{"formula": "InGaN2", "sg": "Cm", "xc": "HSE06 hybrid DFT", "theoretical largest energy gap near the Fermi level [eV]": 1.566, "theoretical ε(lowest unoccupied) − ε(highest occupied) [eV]": 1.566, "measured": "In0.5Ga0.5N (alloy, wurtzite, P63mc): band gap 1.75 eV (film, 295 K, optical absorption)"}
{"formula": "Mo₂BiCuO₈", "sg": "P1, no. 1", "case": "neutral Bi self-interstitial (Biᵢ), 36 atoms per supercell", "xc": "HSE06 hybrid DFT", "remark": "doubtful: the cell isn't fully relaxed", "theoretical largest energy gap near the Fermi level [eV]": 1.654, "theoretical ε(lowest unoccupied) − ε(highest occupied) [eV]": 1.654, "M_tot per cell [Bohr magnetons]": 3, "maximum spin magnetic moment on a single atom [Bohr magnetons]": 0.530}
{"formula": "CsSiP2O7F", "sg": "P21", "xc": "DFT-LDA", "theoretical largest energy gap near the Fermi level [eV]": 5.234, "theoretical ε(lowest unoccupied) − ε(highest occupied) [eV]": 5.234}
{"formula": "indium orthovanadate-V", "case": "Ni substitutional on In (Ni_In), sublattice concentration 1/4", "xc": "r2SCAN meta-GGA", "theoretical largest energy gap near the Fermi level [eV]": 0.945, "theoretical ε(lowest unoccupied) − ε(highest occupied) [eV]": 0.404}